Simulation summary

Cr2FeAl [Pmmm], -2.4% biaxial strain in the (001) plane by r2SCAN meta-GGA (remark: doubtful) => computed band gap 0.00 eV
alpha-La2S3 by N12 => energy of formation -2.12 eV per atom [measured: formation enthalpy -1287 kJ/mol, or -2.668 eV/atom (orthorhombic)]
MnPPd5 [P4/mmm] by PET-OMat-S (machine-learned potential) => elastic constant C44 53.57 GPa, Poisson's ratio (Hill average) 0.333, longitudinal speed of sound in a polycrystal 4.828 km/s, transverse speed of sound in a polycrystal 2.414 km/s, elastic Debye temperature 325.6 K
Fe2Se5Ta2Te [Pm] by HSE06+D3(BJ) (remark: not the ground state) => computed band gap 0.00 eV
CdK2S3SiTe [Cm] by r2SCAN meta-GGA => energy of formation -0.98 eV per atom
CSZr2 [R3m] by DFT-LDA => volume 14.8 Å³ per atom [measured: CSZr2 (P63/mmc): volume 15.12 Å³/atom (diffraction)]
GaAl3N4 [C2/m] by r2SCAN meta-GGA => lowest optical phonon at the zone centre (negative if imaginary) 199.9 cm⁻¹, mean lattice thermal conductivity at 300 K 26.33 W/(m K), mean lattice thermal conductivity at 300 K with a single isotope of each element 26.53 W/(m K)
AgCuHgS4Sn [I-4] by PBE0-1/3 => energy of mixing from Cu2HgSnS4 and Ag2HgSnS4 in the I-42m structure 1.690 meV/atom
Li3S4Sb [P-43m], -0.5% isotropic strain within the (001) plane by DFT (PBEsol) (remark: without LO-TO splitting) => top optical phonon 405 cm⁻¹
Cs4CuKO2Te [P4/mmm] by MACE-MPA-0+D3(BJ) (machine-learned potential) => shear modulus (Hill average) 10.55 GPa, Young's modulus (Hill average) 27.51 GPa, elastic constant C11 39.24 GPa, elastic constant C12 11.74 GPa, elastic constant C13 14.42 GPa, elastic constant C33 53.43 GPa
LiS8 [P-1], under 4.5 GPa pressure by rVV10 (remark: without LO-TO splitting) => top optical phonon 682 cm⁻¹
BaSiSnZn2 [I4mm], in the unit cell of BaZn2AlSn by HSE06 hybrid DFT => density of states within about 0.2 eV of the Fermi level 0.143 states/eV per atom
ZrTiMoCu [F-43m] by HISS => density of states within about 0.2 eV of the Fermi level 0.620 states/eV per atom, mean Fermi velocity 4.159 10⁵ m/s
F6Ra2Zn [P-3m1] by PET-MAD-S 1.6 (machine-learned potential) => bulk modulus 70 GPa
Ag2Ba2Br2SeTe [P4mm] by HSE06 hybrid DFT (remark: without LO-TO splitting) => top optical phonon 150 cm⁻¹
BaSi2 [P63mc] by HSE06 hybrid DFT => density of states within about 0.2 eV of the Fermi level 0.126 states/eV per atom
BaPdSb [P-6m2] by PET-OMat-S (machine-learned potential) => lowest optical phonon at the zone centre (negative if imaginary) 58.38 cm⁻¹
ZnHg7SSe7 [P3m1] by r2SCAN+SOC => volume 28.0 Å³ per atom
IrNaSe2 [R-3m] by DFT-LDA => volume 19.7 Å³ per atom
tetragonal scheelite LuNbO4 by DFT (PBEsol) (remark: without LO-TO splitting) => top optical phonon 782 cm⁻¹
AlSiTi2 [P4/mmm] by MS2 (remark: doubtful: it includes the strain energy of another functional's geometry) => energy of formation -0.47 eV per atom
AuFeI4 [I-4], in the unit cell of AgFeI4 by MACE-MPA-0 (machine-learned potential) (remark: without LO-TO splitting) => top optical phonon 195 cm⁻¹
Au3Y4Zn [P4/mmm] by AM05 => volume 22.2 Å³ per atom
Cs2SrCdCl6 [Fm-3m], +0.8% biaxial strain in the (110) plane by mBEEF => volume 33.8 Å³ per atom